TiSn<sub>2</sub>O<sub>4</sub> (#135), Te dopant on a Ti site (Te<sub>Ti</sub>), 1 in 4 | PBEsol | calculated width of the largest electronic gap close to E<sub>F</sub>: 1.368 eV | calculated gap between the highest occupied and lowest unoccupied levels: 1.368 eV [experiment: TiSn2O4 (P42/mbc): optical gap 1.5 eV (roughly, the onset of the photovoltage, at an unstated temperature, by surface photovoltage spectroscopy, on a powder)]